Q: What does DFT-PBEsol give for Mg2 N2 Zn1 (space group I4/mmm, tetragonal) (at 12 GPa)?
A: The volume is 10.9 Å³/atom.

Q: What does EAM (force field) give for beta1-Cu3Al (space group Fm-3m) (-0.75% uniaxial strain along [111])?
A: The energy relative to the unstrained cell is 0.564 meV/atom and the uniaxial stress, positive in tension is -2.246 GPa.

Q: What does optB86b-vdW give for Al4 Fe5 Si1 (space group P4/mmm, tetragonal) (+1.5% biaxial strain in the (110) plane)?
A: The density of states within about 0.2 eV of the Fermi level is 1.056 states/eV per atom, the spin polarisation near the Fermi level is -57.14 % and the largest spin moment on one atom is 0.762 μB.

Task: estimate the r2SCANh result for Ga1 Gd1 O3 (space group R3c, rhombohedral).
Answer: largest spin moment on one atom 6.942 μB

Task: estimate the hybrid DFT (HSE06) result for Ti3InC (space group Cmmm).
Answer: calculated band gap 0.00 eV

Q: What does PET-OMat-S (machine-learned potential) give for V4 W1 Zr1 (space group F4̄3m, cubic)?
A: The shear modulus (Hill average) is 28.09 GPa, the Young's modulus (Hill average) is 79.67 GPa, the elastic constant C11 is 200.7 GPa, the elastic constant C12 is 143.5 GPa, the elastic constant C44 is 27.74 GPa and the Poisson's ratio (Hill average) is 0.418.

Task: estimate the M06 result for As1 Pd1 Y1 (space group F4̄3m, cubic) (on the lattice of YPdSb).
Answer: calculated smallest direct gap 0.879 eV

Measurements on Nb3In (Pm-3n) at ambient pressure find a volume of 18.64 Å³/atom (diffraction).
Task: estimate the r2SCAN+SOC result for A15 Nb₃In (at 12 GPa).
Answer: volume 17.5 Å³/atom

Task: estimate the MACE-MPA-0 (machine-learned potential) result for Cu2 Nb1 Ta2 W1 (space group Cmmm, orthorhombic).
Answer: lowest optical phonon at the zone centre (negative if imaginary) 47.02 cm⁻¹

Task: estimate the PET-MAD-S 1.6+D3(BJ) (machine-learned potential) result for At1 Bi1 S1 (space group P2₁/m, monoclinic) (+4.5% uniaxial strain along [100]).
Answer: lowest optical phonon at the zone centre (negative if imaginary) 34.51 cm⁻¹

Task: estimate the DFT (r2SCAN) result for SrRuTeO6 (space group P312) (remark: without LO-TO splitting).
Answer: top optical phonon 672 cm-1

Task: estimate the hybrid DFT (HSE06) result for Zn2Ge2P2SbAs (space group P1).
Answer: calculated band gap 1.21 eV